Simulation summary

Q: What does r2SCAN+rVV10 give for a (110) film of AlSb (about 13 Å thick, with N for the outermost Sb)?
A: The work function φ is 4.8 eV.

Q: What does vdW-DF give for a two-dimensional (2D) nanosheet of ordered GaTe0.125Se0.375S0.5 (remark: doubtful: it includes the strain energy of another functional's geometry)?
A: The formation enthalpy is -0.5 eV per atom.

Task: estimate the HSE06+D3(BJ)-ATM result for an Ag atom occupying a Zn lattice site (Ag_Zn) (site 5 of 5) in Zn5MgO6 [No. 8] (substituted fraction x = 1/15).
Answer: calculated width of the largest electronic gap close to E_F 1.534 eV, calculated energy gap between occupied and unoccupied states 0.718 eV, total magnetic moment per cell 1 μB and largest atomic spin magnetic moment 0.358 μB

Q: What does DFT-PBEsol give for the (110) surface of Li2PdAl [F-43m] (10.8 Å film) (remark: doubtful: it includes the strain energy of another functional's geometry)?
A: The surface formation energy is 1.1 J/m2.

Q: What does DFT-PBE give for the (10-10) surface plane of MnCdTe2 [No. 164] (14.7 Å thin film) (remark: not the ground state)?
A: The electronic density of states near the Fermi level (within about 0.2 eV) is 0.304 states/eV per atom, the spin polarization near the Fermi level is 0.67 % and the largest atomic spin magnetic moment is 4.216 μB.

Task: estimate the DFT-PBE result for a neutral Ge vacancy defect (Vac_Ge) (next to 2 S and 1 Se) in a sheet of ordered GeS0.5Se0.5 (32-atom supercell, elemental reference states).
Answer: formation energy E_f 1.1 eV

Task: estimate the HSEsol result for a (11-20)-oriented film of CuLaO2 (about 8 Å thick, with indium in place of the outermost lanthanum).
Answer: conduction band minimum below the vacuum level 3.4 eV

Task: estimate the DFT (LDA) result for hexagonal gallium(II) telluride [No. 194] (remark: doubtful: the gap is so narrow that the bands may be crossed or inverted).
Answer: calculated E_g (direct) 0.310 eV
In the lab, GaTe (P63/mmc) shows a smallest direct gap of 1.45 eV (film, optical transmission).

Q: What does DFT-PBEsol give for the (100) surface plane of PtZrGe2 [No. 31] (4.1 Å thin film)?
A: The electronic density of states near the Fermi level (within about 0.2 eV) is 0.623 states/eV per atom.

Q: What does RPBE+D3 give for the (010) surface of In6As5Sb [Cm] (19.6 Å film) (remark: doubtful: it includes the strain energy of another functional's geometry)?
A: The surface formation energy is 0.6 J/m2.

Q: What does PBE+D3(BJ) give for VTaO5 [No. 11]?
A: The average volume per atom is 12 A^3/atom.
When VTaO5 (Pnma) is measured, the volume is 16.19 Å³/atom (diffraction).

Q: What does DFT-PBE give for a neutral Cu interstitial in Cd4S3Se [P3m1] (32-atom cell, from the pure elements) (remark: doubtful: it includes the strain energy of another functional's geometry)?
A: The formation energy E_f is 2.0 eV.

Q: What does rSCAN give for Co2SrP2 [No. 139]?
A: The electronic density of states near the Fermi level (within about 0.4 eV) is 0.553 states/eV per atom, the spin polarization near the Fermi level is 29.96 % and the largest atomic spin magnetic moment is 0.476 μB.

Q: What does rVV10 give for GeSc2Se2Te2 [No. 160]?
A: The unit-cell edge length a is 3.991 Å and the lattice parameter c is 41.37 Å.

Task: estimate the DFT-PBEsol result for ordered LiTa0.5Nb0.5O3 [No. 5].
Answer: average bond length from Li to its 4 closest atoms 2.067 Å

Task: estimate the DFT-PBEsol result for ordered Mg0.6Cd0.2Hg0.2S0.2Se0.8 [No. 6].
Answer: formation enthalpy -0.9 eV per atom